First-principles data

r²SCAN+rVV10 gives PtWS₄ (space group P2/m) a density of states within about 0.2 eV of the Fermi energy of 0.436 states/eV per atom.
DFT (PBEsol) gives Au5Al (space group P4/mmm) (-0.8% biaxial strain in the (001) plane) a volume of 16.6 A^3/atom.
r²SCAN+D3(BJ) predicts that Ti₆P₃Se₄S₂ (space group C2/m) has a volume of 18.5 A^3/atom.
SevenNet-l3i5+D3(BJ) (machine-learned potential) predicts that ZrPbIn₂O₆ (space group R3) has a Voigt–Reuss–Hill shear modulus of 43.26 GPa, a Young's modulus E in the Hill approximation of 116.5 GPa, an elastic stiffness c11 of 219.8 GPa, an elastic stiffness c12 of 127.2 GPa, an elastic stiffness c13 of 85.81 GPa and an elastic stiffness c33 of 147.6 GPa.
HISS gives uranium dibismuthide (space group P4/nmm) (remark: not the ground state) a theoretical bandgap of 0.00 eV. When it is measured, the band gap is 0 eV (a metal, no gap).
DFT (PBEsol) gives Ni₅Pt₂Co (space group I4/mmm) (uniaxial strain ∥ [001]: -1.5%) a volume of 11.7 A^3/atom.
DFT (r2SCAN) gives Al₂Co₃ (space group P4/mmm) a density of 6.770 g cm⁻³, an avg. NN distance rNN of 2.437 Å, a unit-cell parameter a of 2.818 Å, a lattice parameter c of 14.26 Å and a ⟨d⟩ from the Al site to its 8 NNs of 2.460 Å.
hybrid DFT (HSE06) predicts that TiPt2Se5Te (space group Cm) (on the lattice of ZrPt2Se5Te) has a theoretical min. direct gap of 0.782 eV.
DFT (r2SCAN) predicts that 2H-CuScO₂ (space group P6₃/mmc) (uniaxial strain ∥ [0001]: +0.75%) has a volume of 12.9 A^3/atom. In the lab, unstrained CuScO2 (P63/mmc) shows a volume of 12.78 Å³/atom (200 K, diffraction).
DFT (PBEsol) gives Co₂TiHfB₆ (space group C2/m) (under an applied pressure of 10 GPa) a density of states within about 0.4 eV of the Fermi energy of 0.261 states/eV per atom.
DFT (PBEsol) gives GeZr₃SnO₁₀ (space group R3m) (keeping the HfZr₃SnO₁₀ lattice) a hole eff. mass (directional harmonic avg.) of 1.912 m_e.
DFT (PBEsol) predicts that ZnHg₃Mg₂S₆ (space group P3m1) has an electron effective mass m* of 0.09 m_e.